Q: What does DFT (LDA) give for a freestanding sheet of STeW (2L, θ = 180°, S atop W) (remark: doubtful)?
A: The electron work function is 3.3 eV.

Task: estimate the vdW-DF2 result for PdPtSr [P-4m2, no. 115] (superlattice, 2/2 stacking) (remark: doubtful: it includes the strain energy of another functional's geometry).
Answer: formation energy -0.9 eV per atom

Task: estimate the BLYP+D3(BJ) result for a freestanding sheet of ordered InSe0.5S0.5 (two monolayers in the same orientation, sulfur above selenium) (remark: doubtful).
Answer: conduction band minimum below the vacuum level 4.3 eV

Task: estimate the DFT (LDA) result for CaSnF2I2 [P4mm] (remark: doubtful: it includes the strain energy of another functional's geometry).
Answer: formation energy -2.4 eV per atom

Q: What does DFT-PBE give for Cd2PtZn [Pmm2, no. 25]?
A: The formation energy is -0.2 eV per atom.

Q: What does DFT-PBEsol give for Hg2Nb3Zr3 [R32, no. 155] (superlattice, 1/1 stacking)?
A: The volume is 19 Å3/atom.

Q: What does PET-OMat-S (machine-learned potential) give for Fe6NiPt [P4/mmm, no. 123] (superlattice, 2/2 stacking) (remark: doubtful: it relaxed to a cell whose proportions differ from the given one's by over 8%)?
A: The volume is 12 Å3/atom.

Q: What does HSE06@PBE give for chalcopyrite ZnGeAs2 [I-42d]?
A: The theoretical bandgap energy is 0.9 eV.
As measured, it has a band gap of 1.15 eV.

Q: What does DFT (LDA) give for a freestanding sheet of CoI2 (cobalt(II) iodide) (bilayer, one layer rotated by 180°, I directly above I)?
A: The N(E) within ~0.2 eV of E_F is 0.856 states/eV per atom, the spin polarisation in the vicinity of the Fermi level is 89.51 % and the largest local spin magnetic moment μ_spin is 0.847 Bohr magnetons.

Task: estimate the SevenNet-0 (machine-learned potential) result for CoFeNi2PdPt3 [Pmm2, no. 25] (superlattice, 2/2 stacking).
Answer: formation energy 0.0 eV per atom

Task: estimate the DFT-r2SCAN result for SnSiO4 [Pmn21].
Answer: theoretical bandgap energy 2.8 eV

Q: What does DFT-PBE give for NiPd [P-3m1, no. 164] (superlattice, 2/2 stacking)?
A: The mass density is 10.24 g/cm³, the average nearest-neighbor distance is 2.535 Å, the lattice parameter a is 2.693 Å, the lattice constant c is 8.522 Å, the mean Ni–neighbor distance (12 nearest neighbors) is 2.614 Å and the mean Pd–neighbor distance (12 nearest neighbors) is 2.719 Å.